cubic AuCd₃ (space group Pm3̄m, no. 221), biaxially strained by -1.6% in the (001) plane | MACE-MPA-0 (machine-learned potential) | volume: 20 Å³/atom; vs experiment: unstrained AuCd3 (P63cm): volume = 20.38 Å³/atom (diffraction)
B1 PbSe | PET-OMat-S (machine-learned potential) | volume: 30 Å³/atom; vs experiment: volume = 28.45 Å³/atom (120 K, diffraction)
trigonal MgSnN₂ (space group P3m1, no. 156) | GGA-PBEsol | volume: 14 Å³/atom
rhombohedral NaBiS₂ (space group R3̄m, no. 166), biaxially strained by +2.25% in the (0001) plane | GGA-PBEsol | volume: 24 Å³/atom
trigonal SnSTe (space group P3̄m1, no. 164) | PBE+D3(BJ) | volume: 27 Å³/atom
trigonal In₂Ga₃AlAs₆ (space group P3m1, no. 156), biaxially strained by -0.5% in the (0001) plane | CHGNet 0.3.0 (machine-learned potential) | volume: 26 Å³/atom
wurtzite MgTe | GGA-PBEsol (remark: doubtful) | volume: 33 Å³/atom; vs experiment: volume = 32.42 Å³/atom (diffraction)
trigonal TiVMoN₃ (space group P3m1, no. 156), under an applied pressure of 4.5 GPa | SevenNet-l3i5 (machine-learned potential) (remark: doubtful: it relaxed to a cell whose proportions differ from the given one's by over 8%) | volume: 9 Å³/atom
monoclinic Ge₂SiN₄ (space group Pm, no. 6), +2% axial strain in the [010] direction | LDA | volume: 12 Å³/atom
β-Si3N4 (space group P63/m), +2% biaxial strain in the (11-20) plane | GFN1-xTB (tight binding) | volume: 12 Å³/atom; vs experiment: unstrained Si3N4 (P63/m): volume = 10.42 Å³/atom (diffraction)
Ni3Pb2S2 (space group R-3m), +2% biaxial strain in the (0001) plane | AM05+U | volume: 17 Å³/atom; vs experiment: unstrained Ni3Pb2S2 (R-3m): volume = 17.51 Å³/atom (diffraction)
tetragonal SiO₂ (space group I4₁/amd, no. 141), -1.6% axial strain in the [100] direction | BKS (force field) | volume: 8 Å³/atom; vs experiment: unstrained SiO2 (P3221): volume = 12.57 Å³/atom (diffraction)
tetragonal ordered InP₀.₁₂₅As₀.₈₇₅ (space group I4̄2m, no. 121), biaxially strained by +0.75% in the (110) plane | MACE-MPA-0 (machine-learned potential) | volume: 30 Å³/atom
orthorhombic In₂GaSb₃ (space group Cmc2₁, no. 36) | GGA-PBE | volume: 34 Å³/atom
trigonal ordered CuGa₀.₅Al₀.₅O₂ (space group P3̄m1, no. 164) | LDA | volume: 10 Å³/atom
orthorhombic TaW₂ (space group Fmmm, no. 69) | r²SCAN | volume: 16 Å³/atom
L12 La₃In (space group Pm3̄m, no. 221) | GGA-PBE | volume: 33 Å³/atom; vs experiment: volume = 32.88 Å³/atom (diffraction)
rhombohedral MgZrN₂ (space group R3̄m, no. 166) | GGA-PBEsol | volume: 11 Å³/atom
monoclinic ordered W₀.₇₅Mo₀.₂₅Si₂ (space group C2/m, no. 12), -0.75% axial strain in the [010] direction | MACE-MPA-0 (machine-learned potential) | volume: 13 Å³/atom
Cu2NiMn3O8 (space group R-3m) | PBE+U | volume: 11 Å³/atom
tetragonal V₂H (space group I4₁/amd, no. 141), biaxially strained by -3% in the (001) plane | GGA-PBEsol | volume: 9 Å³/atom
tetragonal CuInO₂ (space group P4mm, no. 99) | LDA | volume: 11 Å³/atom; vs experiment: CuInO2 (R-3m): volume = 13.60 Å³/atom (diffraction)
rhombohedral PtNiTe₂ (space group R3m, no. 160) | LDA | volume: 21 Å³/atom
tetragonal W₃ReO₁₂ (space group P4/mmm, no. 123) | LAK | volume: 14 Å³/atom
monoclinic CoPt₄Al₇ (space group P2/m, no. 10), under an applied pressure of 4 GPa | PET-MAD-S 1.6 (machine-learned potential) | volume: 16 Å³/atom
LaLuSc2O6 (space group I-42m) | GGA-PBEsol | volume: 12 Å³/atom
rhombohedral NaAgIBr (space group R3m, no. 160) | GGA-PBEsol | volume: 27 Å³/atom
tetragonal NbAg (space group P4/nmm, no. 129), biaxially strained by +0.5% in the (001) plane | r²SCAN | volume: 18 Å³/atom
tetragonal Sr₂HfSnO₆ (space group P4/mmm, no. 123), under an applied pressure of 4 GPa | GGA-PBE | volume: 14 Å³/atom
IrAgRuAl9 (space group P4mm) | GGA-PBEsol | volume: 15 Å³/atom
B2 TiAl (space group Pm3̄m, no. 221) | LDA | volume: 15 Å³/atom
rock-salt ScN | GGA-PBEsol | volume: 11 Å³/atom; vs experiment: volume = 11.39 Å³/atom (diffraction)